When PtCo in R-3m (on the lattice of PtRu) is calculated with GGA-PBEsol, the net spin moment is 1.10 μB per atom. Experiment gives unstrained PtCo (P4/mmm) a net moment of 1.2 μB/atom.
When PuBr3-type NdBr3 is calculated with PBEsol+SOC, the net spin moment is 0.74 μB per atom.
We ran HSE on MoNO5 in C2/c (at 4 GPa) and found that its net spin moment is 0.14 μB per atom.
We ran r²SCAN on Co3AsO8 in R-3m (at 10 GPa) and found that its net spin moment is 0.17 μB per atom.
When Ni4AgCu in Amm2 is calculated with SOGGA, the net spin moment is 0.31 μB per atom.
When MnCo2Al2Ga2 in F222 is calculated with LDA (VWN), the net spin moment is 0.19 μB per atom.
When Y6IrO12 in R-3 is calculated with LAK, the net spin moment is 0.16 μB per atom.
When CoNi2Li in P4/mmm is calculated with WC, the net spin moment is 0.63 μB per atom.
We ran r²SCAN+SOC on LuVNO in P4/mmm and found that its net spin moment is 0.00 μB per atom.
When Sr3Mn2FeO9 in P3m1 is calculated with HSE, the net spin moment is 0.27 μB per atom.
When CrPt9Ag2 in P4/mmm (spins alternating (110) planes) is calculated with GGA-PBEsol, the net spin moment is 0.00 μB per atom.
We ran mBEEF on BaMn2NP in Cmcm (at 7.5 GPa) (remark: not the ground state; doubtful: the result may owe much to the strain of another method's geometry) and found that its net spin moment is 0.84 μB per atom.
When Y5CoPd4 in P4/mmm is calculated with GGA-PBEsol, the net spin moment is 0.07 μB per atom.
We ran r²SCAN on CuMnO2 in P-1 (+2% uniaxial strain along [100], other dimensions held) and found that its net spin moment is 0.00 μB per atom.
We ran HSEsol on Fe5Pt4Ni in Pmmm and found that its net spin moment is 1.86 μB per atom.
When Ba2OsP2 in I4/mmm (at 4 GPa) is calculated with r²SCAN+SOC, the net spin moment is 0.06 μB per atom.